Calculated properties

crystal  space group  system  method  remark  result  measured
fluorite-type PtSn$_2$  -  -2.4% biaxial strain in the (001) plane, other dimensions held  DFT-PBE  doubtful  strain-induced change in total energy 17.14 meV/atom  -
Al1 Ga3 N4  Pm  -  GW (G0W0@PBE)  -  calculated smallest direct gap 3.352 eV  Al1 Ga3 N4 (alloy, P63mc): band gap = 3.95 eV (film, 106 nm, 300 K, spectroscopic ellipsometry)
Fe1 Pt1  R$\bar{3}$m  -  DFT-PBE  -  density of states within about 0.2 eV of the Fermi energy 0.740 states/eV per atom; mean Fermi speed 4.546 10⁵ m/s; spin polarization P close to the Fermi level -51.14 %; largest atomic spin magnetic moment 2.903 Bohr magnetons  Fe1 Pt1 (chemically ordered): ordered moment = 2.8 μB (for Fe, neutron diffraction)
Cl6 K2 Li1 Sb1  Fm$\bar{3}$m  -  DFT-r2SCAN  -  atomic volume 27.2 Å3/atom  -
Mn6AlGaC2  P4/mmm  -  DFT-PBE  -  net magnetization 0.81 μB per atom  -
matlockite (PbFCl)  P4/nmm  at 2 GPa  DFT-PBEsol  doubtful  static k value 28.6  -
S3 Se1 W2  -  freestanding sheet, -0.5% uniaxial strain in its plane, at right angles to a shortest lattice vector  GFN1-xTB (tight binding)  -  calculated bandgap energy 2.18 eV  -
W2MnGa12  Cm  -  DFT-PBE  -  largest atomic spin magnetic moment 0.000 Bohr magnetons  -
Br2 Ni1  R$\bar{3}$m  -  rev-vdW-DF2  -  softest optical mode frequency at q = 0 (negative if unstable) 102.9 cm^-1  -
Ge1 Na1 O4 V1  Pnma  -  PBE+U  -  lattice constant a 10.61 Å; cell parameter along the b axis 6.124 Å; c 5.160 Å  -
Nb1 Se4 Sn1  P$\bar{3}$m1  -  DFT-PBE  -  density of states within about 0.2 eV of the Fermi energy 0.385 states/eV per atom  -
Ba1 Cr3 O7  Pmmn  -  PBE+U  -  lattice constant a 5.395 Å; cell parameter along the b axis 10.69 Å; c 5.792 Å  -
wurtzite LiCl  -  -0.8% uniaxial strain along [0001]  DFT-PBE  -  avg. transverse strain ε$_T$ 0.253 %  -
Cs1 F4 Ga1  I$\bar{4}$m2  -  DFT-r2SCAN  -  static k value 5.5  -
Hf1 S2  P4$_2$/nmc  -  HSE06@PBE  -  calculated bandgap energy 1.63 eV  Hf1 S2 (P-3m1): band gap = 2.0 eV (indirect)
MgO  Fm-3m  +2.4% biaxial strain in the (001) plane  PET-OMAD-S+D3(BJ) (machine-learned potential)  -  atomic volume 9.5 Å3/atom  unstrained MgO (Fm-3m): volume = 9.35 Å³/atom (300 K, diffraction)